According to r²SCAN, BaLa2O2 (barium lanthanum oxide) [I4/mmm, #139] has a volume of 34.7 Å³/atom.
At the SevenNet-l3i5 (machine-learned potential) level, SrSnO3 (strontium stannate) [Cmcm, #63] shows a volume of 13.8 Å³/atom. In experiments on SrSnO3 (Pnma), the volume is 13.07 Å³/atom (diffraction).
At the PET-MAD-S 1.6+D3(BJ) (machine-learned potential) level, Ta2NbSe6H3 [Cm, #8] shows a volume of 16.8 Å³/atom.
At the GGA-PBEsol level, intermetallic Ti2VAu [Ama2, #40] shows a volume of 15.2 Å³/atom.